{"formula": "D022 tantalum trialuminide", "sg": "I4/mmm", "case": "under 4 GPa", "expt.": "TaAl3 (I4/mmm) at ambient pressure: volume 15.75 Å³/atom (293 K, diffraction)", "xc": "PBEsol", "average volume per atom [Å³ per atom]": 15}
{"formula": "ordered AuGaSe0.5Te1.5", "sg": "Fmm2", "xc": "PBEsol", "average volume per atom [Å³ per atom]": 23}
{"formula": "barium zirconium sulfide (BaZrS3)", "sg": "P63/mmc", "xc": "PBE", "average volume per atom [Å³ per atom]": 26}
{"formula": "silicon carbide (SiC)", "sg": "Cm", "expt.": "SiC (R3m): volume 10.35 Å³/atom (diffraction)", "xc": "GFN1-xTB (tight binding)", "average volume per atom [Å³ per atom]": 11}
{"formula": "In2Al2S5O", "sg": "C2", "case": "-2% uniaxial strain along [100]", "xc": "PET-OMAD-S+D3(BJ) (machine-learned potential)", "average volume per atom [Å³ per atom]": 17}
{"formula": "Al1 As3 In2", "sg": "I-4m2", "case": "-3.6% (110) biaxial strain", "xc": "r²SCAN", "average volume per atom [Å³ per atom]": 25}
{"formula": "SnGePb4", "sg": "P3m1", "xc": "PET-MAD-S 1.6 (machine-learned potential)", "average volume per atom [Å³ per atom]": 37}
{"formula": "rock-salt zirconium nitride", "expt.": "volume 11.99 Å³/atom (diffraction)", "xc": "vdW-DF-cx", "average volume per atom [Å³ per atom]": 12}